Crystal & Space group & System & Theory & Result & expt. \\
\hline
BaHfAl$_4$ intermetallic & No. 160 & at a (111) biaxial strain of +1% & DFT (PBE) & a-axis length 5.703 Å; length of lattice vector c 13.66 Å & - \\
wurtzite beryllia(10-10) surface & - & 9.3 Å thick layer & HSE06@PBE & theoretical direct band gap 7.367 eV & bulk BeO (P63mc): band gap 10.6 eV \\
indium gallium selenide (InGaSe$_2$) & - & 2D sheet & DFT (PBE) & a-axis length 3.949 Å; unit-cell parameter b 6.869 Å; mean nearest-neighbor separation 2.550 Å; height difference Δz between the highest and lowest atoms 5.318 Å; mean separation ⟨d⟩ between gallium and its 4 closest neighbors 2.521 Å & - \\
iridium ruthenium selenide (IrRuSe$_4$) & No. 14 & - & DFT (PBEsol) & volume per atom 18 Å³ per atom & - \\
MoSeTe & P3m1 & sheet, 4 layers & DFT (LDA) & cleavage energy E$_{cl}$ 0.3 J/m^2 & - \\
rock-salt rubidium fluoride & No. 225 & - & DFT (PBE) & volume per atom 24 Å³ per atom & volume 22.43 Å³/atom (diffraction) \\
hexagonal yttrium disilicide(11-20) surface & - & 4.1 Å thick layer & DFT (PBE) & E$_{vac}$ − E$_F$ 4.3 eV & YSi2 (phase not stated): work function 3.48 eV (thermionic emission) \\
SnO2 & - & (100) film, about 7 Å thick & DFT (PBEsol) & E$_{vac}$ − E$_{CBM}$ 6.4 eV & - \\